Benchmark for BiScO3 (Pnma)

Volume
- calculated, r2SCAN: 13.7 Å³/atom
- measured: 13.74 Å³/atom (300 K, diffraction)